DFT results

- HfSn2PtS8 in C2/m, Ga substituting for Sn, 1 in 4: PBEsol calculated maximum gap around the Fermi energy 0.523 eV, calculated energy separation between the highest filled and lowest empty states 0.000 eV
- ScCd3InO6 in R3m, Au substituting for Cd (site 2 of 3), 1 in 12: vdW-DF-C09 calculated maximum gap around the Fermi energy 0.371 eV, calculated energy separation between the highest filled and lowest empty states 0.000 eV
- ZnCd₂MgO₄ in C2/m: DD-r2SCANH+SOC calculated maximum gap around the Fermi energy 2.897 eV, calculated energy separation between the highest filled and lowest empty states 2.897 eV
- InGaSTe, sheet: HISS calculated maximum gap around the Fermi energy 1.152 eV, calculated energy separation between the highest filled and lowest empty states 1.152 eV
- KBrF4 in I4/mcm, Cl substituting for F, 1 in 16: GW (G0W0@r2SCAN) calculated maximum gap around the Fermi energy 7.183 eV, calculated energy separation between the highest filled and lowest empty states 7.183 eV
- Ga₃InTe₄ in P6₃mc, Hg_Ga defect (site 3 of 3), 1 out of 18: r2SCAN+D4 calculated maximum gap around the Fermi energy 0.334 eV, calculated energy separation between the highest filled and lowest empty states 0.000 eV
- MoCaSiO₅ in C2/c: PBEsol (remark: doubtful: the moment doesn't fit the electron count, so bands are partly filled on this k-mesh) calculated maximum gap around the Fermi energy 2.217 eV, calculated energy separation between the highest filled and lowest empty states 0.000 eV
- Sr2SnO4 in P42/ncm, P substituting for Sn, 1 in 4: HSE06 calculated maximum gap around the Fermi energy 2.680 eV, calculated energy separation between the highest filled and lowest empty states 0.000 eV [lab value: undoped Sr2SnO4 (Cmce): optical gap = 4.6 eV (roughly, at an unstated temperature, by optical absorption)]
- AcScO3 in Imma, neutral Ac-on-Sc antisite, 30-atom cell: PBEsol calculated maximum gap around the Fermi energy 3.557 eV, calculated energy separation between the highest filled and lowest empty states 3.557 eV
- alpha-silver aluminate, Ga_Ag defect, 1 out of 7: r²SCAN calculated maximum gap around the Fermi energy 1.274 eV, calculated energy separation between the highest filled and lowest empty states 1.274 eV [lab value: undoped AgAlO2 (3-layer polytype, R-3m): band gap = 3.2 eV (powder, diffuse reflectance)]
- CrI₃ (chromium triiodide) in P3̄1m, Hᵢ× defect, periodic cell with 24 atoms: rVV10 calculated maximum gap around the Fermi energy 0.619 eV, calculated energy separation between the highest filled and lowest empty states 0.000 eV [lab value: undoped CrI3 (phase not stated): optical gap = 1.3 eV (single crystal, 1.5 K, absorption edge, in saturating magnetic field, optical absorption)]
- RbAuC2 in P4/mmm: LC-ωPBE+SOC calculated maximum gap around the Fermi energy 7.393 eV, calculated energy separation between the highest filled and lowest empty states 7.393 eV
- AgNa₂SbBr₆ in R3, Ag_Na× defect (site 2 of 2), periodic cell with 40 atoms: HSE06 calculated maximum gap around the Fermi energy 2.744 eV, calculated energy separation between the highest filled and lowest empty states 2.744 eV
- Zn₅CdS₂Se₄ in P3m1: HSE06 calculated maximum gap around the Fermi energy 2.330 eV, calculated energy separation between the highest filled and lowest empty states 2.330 eV
- stannite-type copper cadmium tin sulfide, Ca_Cu defect, 25% Ca substitution: HSE06 (remark: doubtful) calculated maximum gap around the Fermi energy 0.731 eV [lab value: undoped Cu2CdSnS4 (I-42m): band gap = 1.41 eV]
- Li2O in Fm-3m, B substituting for Li, 1 in 32: HSE06 calculated maximum gap around the Fermi energy 5.014 eV, calculated energy separation between the highest filled and lowest empty states 5.014 eV [lab value: undoped Li2O (Fm-3m): band gap = 8.0 eV]